First-principles data

At the DFT-r2SCAN level, CdBeO2 (P-421m, No. 113) shows a net magnetic moment of 0.00 μB per atom. According to r2SCAN+rVV10, RuVO5 (C2/c, No. 15) has a formation energy of -1.74 eV per atom. At the r2SCAN+U+rVV10 level, FeSnSe2O6 (P1, No. 1) shows a largest atomic moment of 3.79 μB, a magnetisation of 0.00 T and a lead of parallel spins over the best other order of -14 meV per magnetic atom. At the r2SCAN+rVV10 level, Sr3As4O12Br2 (P-3, No. 147) shows a net magnetic moment of 0.00 μB per atom. According to DFT-r2SCAN, Y2Fe3CoSi4 (P-4m2) has a formation energy of -0.60 eV per atom. At the DFT-r2SCAN level, FrDy2AlO5 (P212121, No. 19) shows a formation energy of -3.17 eV per atom. According to DFT-r2SCAN, CaLaScHfO6 (P21, No. 4) has a formation energy of -3.74 eV per atom. At the DFT-r2SCAN level, Co3Ni3P2S (P-62m, No. 189) shows a centre of the filled Ni d states of -2.96 eV. At the r2SCAN+U level, Nb2VO4 (P1, No. 1) (remark: the magnetic order is undecided) shows a largest atomic moment of 2.10 μB, a magnetisation of 0.04 T and a lead of parallel spins over the best other order of -41 meV per magnetic atom. According to DFT-r2SCAN, ScFe (R-3m, No. 166) has a largest atomic moment of 2.55 μB, a magnetisation of 0.57 T, a size of the spin polarisation at Fermi level of 13 % and a lead of parallel spins over the best other order of 30 meV per magnetic atom. According to DFT-r2SCAN, VCr3Ru4Pt3Be3 (Pmm2, No. 25) has a shear modulus of 97 GPa and a Young's modulus of 253 GPa. At the DFT-HSE06 level, NaFeO2 (sodium ferrite) (P3121, No. 152) shows a volume of 13.4 Å³ per atom. In the lab, NaFeO2 (Pna21) shows a volume of 13.60 Å³/atom (diffraction). According to r2SCAN+U, Lu2NiO5 (Pbam) has a formation energy of -2.67 eV per atom. According to DFT-r2SCAN, the (112) facet of Ta2V4InSn (P4/mmm, No. 123) has a work function of 4.63 eV. At the DFT-r2SCAN level, CaBi2O6 (P-31m) shows a density of 6.93 g/cm³, an energy above competing phases of 29 meV/atom and a cohesive energy of 4.08 eV/atom. According to r2SCAN+U+rVV10, crednerite (CuMnO2) has a net magnetic moment of 0.00 μB per atom. At the DFT-r2SCAN level, Cu5Si2 (P-42c) shows a net magnetic moment of 0.00 μB per atom. According to DFT-r2SCAN, Cs2HgPb (Cmcm, No. 63) has a volume of 48.0 Å³ per atom. At the r2SCAN+U+rVV10 level, Bi2FePdO6 (Pm, No. 6) shows a formation energy of -1.26 eV per atom. According to DFT-r2SCAN, Ti3MnN (Pm-3m) has a volume of 13.9 Å³ per atom. At the r2SCAN+rVV10 level, Au2AgPb (Fm-3m) shows a net magnetic moment of 0.00 μB per atom. At the HSE06+D3 level, FeGa2S5 (Pmn21, No. 31) shows a volume of 20.0 Å³ per atom. According to r2SCAN+rVV10, Sn3(PO4)P (P3, No. 143) has a volume of 20.6 Å³ per atom. According to r2SCAN+rVV10, Fe5AgSe2 (P4mm, No. 99) has a theoretical band gap of 0.00 eV.